DFT results

With rev-vdW-DF2, we obtain for Pt2PI (P-4m2) a calculated density of 10.11 g/cm3.
Calculations on Ta8HgSe (P4/nmm) with r2SCAN+rVV10 yield a degree of current spin polarization (negative when minority-spin dominated) of 0.0 %.
Calculations on Ti9Be8Si4Te3 (P-62m) with r2SCAN yield a formation energy per atom of -0.52 eV/atom.
With r2SCAN, we obtain for CsZn4SbAs2 (R-3m) a net magnetization of 0.00 μB/atom.
Calculations on MoRuP (Pnma) with r2SCAN yield an energy released on O2 uptake of 5.96 eV per molecule and a first-step O2 uptake by mass of 4.7 %.
With PBE, we obtain for VIr3 (I4/mmm) a bulk modulus B_0 of 318 GPa.
With PBE, we obtain for EuMoN2 (P6_3/mmc) a largest atomic magnetic moment of 6.49 μB, a μ_0M_s of 1.66 T, an absolute DOS spin polarization at E_F of 68 % and an energy advantage of parallel spin alignment over the best alternative arrangement of 1 meV per magnetic atom.
Calculations on Ac3Pt4Ge4 (C2/m) with PBEsol yield a formation energy per atom of -0.98 eV/atom.
Calculations on Tl2Cu2HfSe4 (C222) with r2SCAN+rVV10 yield a mean atomic volume of 24.7 A^3/atom.
Calculations on Cs2RbCl3 (P-3m1) with an optimally tuned hybrid (PBE-based, with a spin-orbit correction) yield a calculated direct–fundamental bandgap difference (optimally tuned hybrid functional) of 0.00 eV.
Calculations on CsRbPd2Cl6 (Fm-3m) with r2SCAN yield a net magnetization of 0.00 μB/atom.
Calculations on Mn3Rh4Sb (I4/mmm) with r2SCAN yield a formation energy per atom of -0.53 eV/atom.
With HSEsol, we obtain for NaLi2Bi (Fm-3m) a mean atomic volume of 20.4 A^3/atom.
Calculations on KCrF3 (I4/mcm) with r2SCAN+rVV10 yield a largest atomic magnetic moment of 3.08 μB, a μ_0M_s of 0.00 T and an energy advantage of parallel spin alignment over the best alternative arrangement of -5 meV per magnetic atom. Experiment gives KCrF3 (C2/m) an ordered moment of 3.34 μB (for Cr, at 10 K, by neutron diffraction, on a polycrystal).
Calculations on Zn3FeTe4 (P-43m) with PBE yield a mean atomic volume of 29.1 A^3/atom.
Calculations on Li4Cr2Ti3O11 (C2/m) with r2SCAN yield a formation energy per atom of -2.76 eV/atom.